GGA-PBE gives tetragonal Co2HoSi2 (I4/mmm, no. 139) a bulk modulus of 151 GPa. r²SCAN gives cubic Li3SbS4 (P-43m, no. 215) a bulk modulus of 10 GPa. r²SCAN gives orthorhombic Ti2EuNaO6 (Pmc2_1, no. 26) a bulk modulus of 158 GPa. GGA-PBE gives orthorhombic Zn2NiCoLa2 (Pmc2_1, no. 26) a bulk modulus of 70 GPa. r2SCAN+rVV10 predicts that tetragonal TlTe (I4/mcm, no. 140) has a bulk modulus of 27 GPa. r2SCAN+rVV10 predicts that orthorhombic Ga2Ca5As6 (Pbam, no. 55) has a bulk modulus of 56 GPa. r²SCAN predicts that orthorhombic CdPd2Sr2 (Immm, no. 71) has a bulk modulus of 55 GPa. r²SCAN gives Na2SiSe3 (P-1) a bulk modulus of 13 GPa. r2SCAN+rVV10 gives orthorhombic HgK2Te2 (Ibam, no. 72) a bulk modulus of 19 GPa. r²SCAN predicts that CuBr (Fm-3m) has a bulk modulus of 59 GPa. Experimentally, CuBr (F-43m) has a bulk modulus of 36.6 GPa (powder, high-pressure neutron diffraction). GGA-PBE predicts that tetragonal PtIrErSi2 (P4/nmm, no. 129) has a bulk modulus of 174 GPa. r2SCAN+rVV10 gives RbCoGe2O6 (P63/mcm) (no spin) a bulk modulus of 82 GPa. GGA-PBE predicts that hexagonal ZnNiLa (P-62m, no. 189) has a bulk modulus of 70 GPa. GGA-PBE predicts that hexagonal GaAuZr (P-6m2, no. 187) has a bulk modulus of 125 GPa. GGA-PBE gives hexagonal Ru3HoB2 (P6/mmm, no. 191) a bulk modulus of 226 GPa. r2SCAN+rVV10 predicts that Na2Au (I4/mcm) has a bulk modulus of 28 GPa. r2SCAN+rVV10 gives BiIr2SbS2 (P21) a bulk modulus of 149 GPa. r²SCAN predicts that rhombohedral Al2Ga2CuNi5 (R-3m, no. 166) has a bulk modulus of 180 GPa. r²SCAN predicts that orthorhombic UHgO4 (Cmmm, no. 65) has a bulk modulus of 75 GPa. r²SCAN predicts that cubic InCu4Y (F-43m, no. 216) has a bulk modulus of 116 GPa. r²SCAN predicts that cubic Fe2TaLiH6 (Fm-3m, no. 225) (spin-unpolarized) has a bulk modulus of 174 GPa. r²SCAN gives tetragonal AgLu2 (I4/mmm, no. 139) a bulk modulus of 66 GPa. r²SCAN gives hexagonal AuEuGe (P-6m2, no. 187) a bulk modulus of 65 GPa. r2SCAN+rVV10 predicts that BeBO2Br (P21) has a bulk modulus of 30 GPa. r²SCAN predicts that cubic PbRh2Gd (Fm-3m, no. 225) has a bulk modulus of 133 GPa. r2SCAN+rVV10 predicts that Tl3VS4 (I-43m) has a bulk modulus of 30 GPa. r²SCAN gives tetragonal Be3VTi (P4/mmm, no. 123) a bulk modulus of 139 GPa. r²SCAN gives tetragonal In2Au7Y3 (I4/mmm, no. 139) a bulk modulus of 105 GPa. r²SCAN predicts that monoclinic AlHF4 (P2_1/c, no. 14) has a bulk modulus of 31 GPa. r²SCAN gives tetragonal ScThSi (I4/mmm, no. 139) a bulk modulus of 85 GPa. r2SCAN+rVV10 predicts that triclinic PdBeF6 (P-1, no. 2) has a bulk modulus of 30 GPa. r²SCAN predicts that tetragonal Co2ZrGe2 (I4/mmm, no. 139) has a bulk modulus of 177 GPa.